Calculated properties

1. orthorhombic RbHTe (space group Amm2, #38): r²SCAN+rVV10 a-axis electron effective mass 0.083 m0, b-axis electron effective mass 16 m0
2. CuZnAs2O7 (space group P21/c): r2SCAN dNN(As–O) 1.65 angstrom, dNN(Cu–O) 1.92 angstrom, dNN(Zn–O) 2.00 angstrom
3. rhombohedral Sr3La3MgTe8 (space group R-3m, #166): r²SCAN+rVV10 unscreened intraband plasma energy 2.02 eV, ħω of the lowest plasmon 0.76 eV, width of the transparency window above the plasmon 0.73 eV, solar absorptance αs (opaque) 78 %, luminous transmittance of a 10 nm thick film 81 %, width of the hyperbolic frequency range 0.00 eV
4. SrLa7 (space group Fm-3m): r2SCAN optical absorption per unit volume of a small spherical particle in water between 400 and 700 nm 16 μm²/μm³, optical absorption per unit volume of a small spherical particle in water between 700 and 1350 nm 3.6 μm²/μm³
5. trigonal KLiRuF6 (space group P312, #149): r2SCAN distance to the convex hull 20 meV atom⁻¹, crystal binding energy relative to isolated atoms 4.12 eV per atom, mass per unit volume 3.17 g/cm³
6. tetragonal copper(II) gallate (space group I4_1/amd, #141): HSE06 calculated energy band gap 3.1 eV; vs experiment: CuGa2O4 (amorphous): optical gap = 3.59 eV (film, as-deposited by RF sputtering, not crystallized, Tauc plot)
7. tetragonal Ti2TaZnC (space group P4/mmm, #123): r2SCAN (remark: metallic, and in good metals electrons carry most of the heat) Pugh's ratio B/G 1.83, longitudinal elastic wave velocity (vl) 6.21 km s⁻¹, shear wave velocity 3.49 km s⁻¹, average acoustic velocity 3.88 km s⁻¹, Debye temperature 473 K, κL,min 1.2 W/m·K
8. TiNb2Ga4 (space group I4/mmm): r2SCAN formation energy from the elements -0.4 eV per atom
9. tetragonal W8Ru (space group I4/mmm, #139): r2SCAN formation energy from the elements 0.1 eV per atom
10. monoclinic KCuInCl6 (space group C2, #5): r²SCAN+rVV10 distance to the convex hull 24 meV atom⁻¹, crystal binding energy relative to isolated atoms 3.15 eV per atom, mass per unit volume 2.97 g/cm³
11. monoclinic ordered TaIrSn0.5Ge0.5 (space group Pm, #6): r2SCAN energy offset between the first and second valence bands 0.01 eV
12. W3NiP4 (space group Pm): r2SCAN EFG Vzz (Ni) -1.11 ×10²¹ V/m², Ni-site field-gradient asymmetry parameter 0.67, Ni quadrupolar coupling constant CQ (absolute value) 4.36 MHz, highest ν_NQR(Ni) 2.34 MHz
13. K4Ru2OCl10 (space group I4/mmm): r²SCAN+rVV10 shifted to the HSE06 gap n(E ⊥ c) at 589 nm 1.96, nc(589 nm) 5.03
14. triclinic ordered Rb0.5Li0.5NH2SO3 (space group P-1, #2): r2SCAN V/N 12 Å³ per atom; vs experiment: volume = 12.10 Å³/atom (diffraction)
15. orthorhombic Cu4Si (space group Imma, #74): r2SCAN unscreened intraband plasma energy 6.77 eV, smallest eigenvalue of the unscreened plasma frequency tensor 6.39 eV, ħω of the lowest plasmon 16.64 eV, plasmonic figure of merit −ε′/ε″ at 633 nm 0.46, solar absorptance αs (opaque) 32 %, luminous transmittance of a 10 nm thick film 32 %
16. orthorhombic Cr2CoRu (space group Immm, #71): r2SCAN maximum sphere-projected spin moment 2.58 μ_B